- V3O5 (space group P2/c): r2SCAN+U volume 10 Å³ per atom [experiment: volume = 10.24 Å³/atom (diffraction)]
- InAl3N4 (space group Cm): DFT (r2SCAN) shear modulus 104 GPa, Young's modulus 263 GPa